Computed values

- IrPd2Te6 (space group P-31m): PBEsol V/N 23.9 Å³/atom
- (110) Rh4Cu surface (space group I4/m), 12.6 Å film: HISS N(E) within ~0.2 eV of E_F 0.716 states/eV per atom
- Sc5PtNi4 (space group P4/mmm), neutral Sc vacancy (site 3 of 3), 40-atom cell, from the pure elements: r²SCAN E_f 2.91 eV
- (11-20) CaTiSb2 surface (space group R3m), 4.0 Å film: r²SCAN electron affinity χ 3.81 eV
- magnesium heptaboride (MgB7) (space group Imma): PBEsol E_form -0.14 eV atom⁻¹
- AuRhO2 (space group P6_3/mmc), neutral oxygen interstitial (O_i), 32-atom cell: PBEsol+DMFT long-time d-shell moment in the paramagnet (maximum over sites) 0.037 μ_B, maximum equal-time d-shell moment 1.024 μ_B
- holmium vanadate (HoVO4) (space group I4_1/amd): PBEsol calculated widest band gap in the vicinity of the Fermi level 0.333 eV, calculated ε(lowest unoccupied) − ε(highest occupied) 0.000 eV; vs measured: band gap 3.79 eV (optical absorption)
- CaNiCu4 (space group P-6m2): PBEsol elastic stiffness c33 230.9 GPa, elastic stiffness c44 57.88 GPa, isotropic Poisson ratio (VRH) 0.293
- Li2Tl (space group Cmcm), Cd substituting for Tl, 1 in 12: PET-OMAD-S (machine-learned potential) ΔE_sub 0.16 eV
- RbLiCl2 (space group P4/nmm): HSE06 calculated minimum direct band gap 6.446 eV
- magnesium thioaluminate (MgAl2S4) (space group I-42m): PBEsol elastic stiffness c33 56.72 GPa, elastic stiffness c44 22.71 GPa, isotropic Poisson ratio (VRH) 0.300
- Ni6CoPt (space group P-6m2): WC N(E) within ~0.4 eV of E_F 1.515 states/eV per atom, spin polarisation in the vicinity of the Fermi level -65.68 %, maximum spin magnetic moment on a single atom 1.886 μ_B
- Hf4Se3STe4 (space group Cm): r2SCAN+D3(BJ) enthalpy of mixing ΔH_mix from the P2/m end members HfSTe and HfSeTe 0.927 meV atom⁻¹
- Ba2IrPdIn4 (space group Amm2): TASK N(E) within ~0.2 eV of E_F 0.406 states/eV per atom
- Sn6S2SeTe3 (space group C2/m), Po substituting for Te (site 2 of 2), 1 in 9: PET-MAD-S 1.6 (machine-learned potential) (remark: doubtful: the cells may differ in a second way, such as a distortion that only some of them made, so their differences needn't come from the stated change) ΔE_sub 0.05 eV
- hexagonal delafossite ScCuO2, molybdenum at the scandium position (Mo_Sc), 1 in 8: HSE06 calculated widest band gap in the vicinity of the Fermi level 2.736 eV, calculated ε(lowest unoccupied) − ε(highest occupied) 2.736 eV, net spin magnetization integrated over the cell 3 μ_B, maximum spin magnetic moment on a single atom 1.977 μ_B; vs measured: undoped ScCuO2 (3-layer polytype, R-3m): optical gap 3.88 eV (powder, UV-vis absorption spectra)